At the rSCAN level, elpasolite YNaCs2Br6 (+1.6% biaxial strain in the (001) plane) shows a volume of 37.1 Å³/atom. In the lab, unstrained YNaCs2Br6 (Fm-3m) shows a volume of 36.12 Å³/atom (diffraction).

According to DFT (PBEsol), V5MnSi2 (P-4m2) (+0.75% uniaxial strain along [001]) has a volume of 12.2 Å³/atom.

At the HSE06 hybrid DFT level, CuAuO2 (#166) shows a volume of 14.1 Å³/atom.

According to AM05, TiRh7 (Fm-3m) (+2% biaxial strain in the (110) plane) has a volume of 13.9 Å³/atom.

According to rVV10, C6H14N4O4Te2 (#2) (at 1 GPa) has a volume of 10.7 Å³/atom.

At the rSCAN level, TlGeSbBr6 (#149) shows a volume of 36.3 Å³/atom.

According to DFT (PBEsol), Sn5S3SeTe (R3m) has a volume of 25.5 Å³/atom.

At the PET-OMAD-S+D3(BJ) (machine-learned potential) level, GaAl5P4Sb2 (Cm) shows a volume of 22.3 Å³/atom.

At the DFT (PBEsol) level, CoMn2Cr (#225) (remark: doubtful) shows a volume of 11.2 Å³/atom.

According to MACE-MPA-0 (machine-learned potential), GaAu3Ca (#107) has a volume of 21.6 Å³/atom. In the lab, GaAu3Ca (Pa-3) shows a volume of 18.77 Å³/atom (273 K, diffraction).

According to r2SCAN meta-GGA, HfTi3Si2Ge2 (Pm) (+1% uniaxial strain along [001]) has a volume of 16.0 Å³/atom.

According to r2SCAN meta-GGA, InCr2C (#160) has a volume of 12.3 Å³/atom.

At the r2SCAN+D3(BJ)-ATM+SOC level, Cd4Sb2Se (#139) shows a volume of 29.1 Å³/atom.

At the HSE06 hybrid DFT level, MoCaSe4 (#88) shows a volume of 28.0 Å³/atom.

According to r2SCAN+rVV10, In2Cu2NiAgZr2 (#115) has a volume of 16.6 Å³/atom.

At the DFT (PBEsol) level, Mg2Ir2Ga3 (C2/m) (+1.2% biaxial strain in the (001) plane) shows a volume of 16.9 Å³/atom.

According to PET-MAD-S 1.6 (machine-learned potential), Hg3BeS4 (#215) has a volume of 22.5 Å³/atom.

According to r2SCAN meta-GGA, Cu9Au2PtNi3 (#8) (remark: doubtful) has a volume of 12.6 Å³/atom.

At the r2SCAN meta-GGA level, Ta2MoIr8Ni (P3m1) shows a volume of 15.3 Å³/atom.

At the B1WC level, AlIrTiMg (#216) shows a volume of 14.7 Å³/atom.

According to r2SCAN meta-GGA, Ga3Ir2RuSc3 (#189) has a volume of 16.6 Å³/atom.

At the DFT (PBEsol) level, Co7Ir (P-6m2) shows a volume of 10.9 Å³/atom.

According to SevenNet-0+D3(BJ) (machine-learned potential), Zn3CaO4 (#8) has a volume of 13.3 Å³/atom.

According to PET-MAD-S 1.6 (machine-learned potential), K2AuGaF6 (C2/m) has a volume of 18.2 Å³/atom.

At the PET-OMat-S (machine-learned potential) level, Mg3CdHf4Co6 (Pm) shows a volume of 16.4 Å³/atom.

According to SevenNet-0 (machine-learned potential), In2MgSe2Te2 (#5) (-1.2% biaxial strain in the (001) plane) has a volume of 32.6 Å³/atom.

According to vdW-DF2, ZnSnSe2 (#156) (at 2 GPa) has a volume of 29.5 Å³/atom.

According to HSE06 hybrid DFT, Sn2RbCsO3 (#166) has a volume of 25.4 Å³/atom.

At the PET-OMat-S (machine-learned potential) level, ZnNiMn2C (#123) shows a volume of 11.1 Å³/atom.

According to DFT (PBEsol), AlWTiHf2N5 (Imm2) (-1% uniaxial strain along [010]) has a volume of 10.1 Å³/atom.

According to r2SCAN+SOC, ZnPd3Sr2Ge4 (#115) (+1% uniaxial strain along [001]) has a volume of 19.9 Å³/atom.

At the r2SCAN meta-GGA level, BaCaTi2O6 (Amm2) shows a volume of 12.2 Å³/atom.